According to PBEsol, intermetallic MgLaSn (space group I4/mmm, no. 139) has a bulk elastic modulus of 55 GPa. At the PET-OMat-S (machine-learned potential) level, intermetallic ScZr$_2$Al$_6$ (space group P6/mmm, no. 191) shows a bulk elastic modulus of 98 GPa. At the PBEsol level, SrY2O4 (space group Fd-3m) shows a bulk elastic modulus of 117 GPa. At the PBEsol level, CsKNa$_2$S$_2$ (cesium potassium sodium sulfide) (space group P4mm, no. 99) shows a bulk elastic modulus of 24 GPa. At the SevenNet-l3i5 (machine-learned potential) level, NaLiZnTe$_2$ (sodium lithium zinc telluride) (space group P3m1, no. 156) shows a bulk elastic modulus of 25 GPa. According to PBEsol, Ga$_6$AsP$_3$Sb$_2$ (space group P1, no. 1) has a bulk elastic modulus of 69 GPa. At the PBEsol level, AlGa$_3$Sb$_2$Bi$_2$ (space group Fmm2, no. 42) shows a bulk elastic modulus of 47 GPa. According to HSE06, Ga$_3$SbN$_3$As (space group P3m1, no. 156) has a bulk elastic modulus of 103 GPa. According to rVV10, HfSn$_2$S$_3$Se$_3$ (space group P3m1, no. 156) has a bulk elastic modulus of 36 GPa. According to PBEsol, MgTi2Pd3 (space group P4/mmm) has a bulk elastic modulus of 142 GPa. According to PBEsol+D3(BJ), CdMg3SeTe3 (space group Amm2) has a bulk elastic modulus of 43 GPa. According to PET-OMat-S (machine-learned potential), intermetallic TiIr$_5$ (space group Cmmm, no. 65) has a bulk elastic modulus of 297 GPa. At the PBEsol level, Al$_2$Ga$_2$TiO$_8$ (aluminum gallium titanium oxide) (space group C2/m, no. 12) shows a bulk elastic modulus of 171 GPa. According to rVV10, NaAlP2Se6 (space group C2) has a bulk elastic modulus of 26 GPa. According to r2SCAN, Ru3InSiGe (space group I4/mmm) has a bulk elastic modulus of 216 GPa. According to LDA, Rb$_2$PdH$_6$ (rubidium palladium hydride) (space group Fm$\bar{3}$m, no. 225) has a bulk elastic modulus of 18 GPa. At the PBEsol level, intermetallic TaTiZn$_4$ (space group Pmmm, no. 47) shows a bulk elastic modulus of 141 GPa. At the PET-OMat-S (machine-learned potential) level, Hg$_2$Zn$_3$S$_3$Se$_2$ (space group R3m, no. 160) shows a bulk elastic modulus of 54 GPa. According to PBEsol, Mg$_2$TeH$_2$ (space group I4/mmm, no. 139) has a bulk elastic modulus of 58 GPa. According to PBEsol, Mg$_3$PtGa$_3$Ge$_2$ (magnesium platinum gallium germanide) (space group P$\bar{6}$2m, no. 189) has a bulk elastic modulus of 80 GPa. At the rVV10 level, RaIn$_2$Br$_6$ (radium indium bromide) (space group R3, no. 146) shows a bulk elastic modulus of 10 GPa. According to PET-OMAD-S (machine-learned potential), intermetallic ZrPt$_2$Cu (space group I4/mmm, no. 139) has a bulk elastic modulus of 195 GPa. At the MACE-MPA-0 (machine-learned potential) level, Hg5S3Te2 (space group I-4m2) shows a bulk elastic modulus of 40 GPa. According to SevenNet-l3i5 (machine-learned potential), LiAgAsCl$_6$ (space group C2, no. 5) has a bulk elastic modulus of 6 GPa. At the PBEsol level, ZnTiO3 (space group Cmc21) shows a bulk elastic modulus of 160 GPa. According to PBEsol, Sr$_3$La$_4$O$_9$ (strontium lanthanum oxide) (space group R32, no. 155) has a bulk elastic modulus of 100 GPa. According to SevenNet-0 (machine-learned potential), PdCuNiSn2 (space group P3m1) has a bulk elastic modulus of 112 GPa. At the r2SCAN level, ScPdSn (space group F-43m) shows a bulk elastic modulus of 103 GPa. At the PBEsol level, Cs4HgP2 (space group R-3m) shows a bulk elastic modulus of 14 GPa. According to EAM (force field), intermetallic TiPtCu$_4$ (space group F$\bar{4}$3m, no. 216) has a bulk elastic modulus of 166 GPa. According to PBEsol, ScIn2N3 (space group Cmc21) has a bulk elastic modulus of 140 GPa. Measurements on ZnV2O6 (monoclinic ambient phase, C2/m) find a bulk modulus of 129 GPa (300 K, high-pressure synchrotron powder XRD). At the MACE-MPA-0 (machine-learned potential) level, zinc metavanadate (space group Amm2, no. 38) shows a bulk elastic modulus of 62 GPa.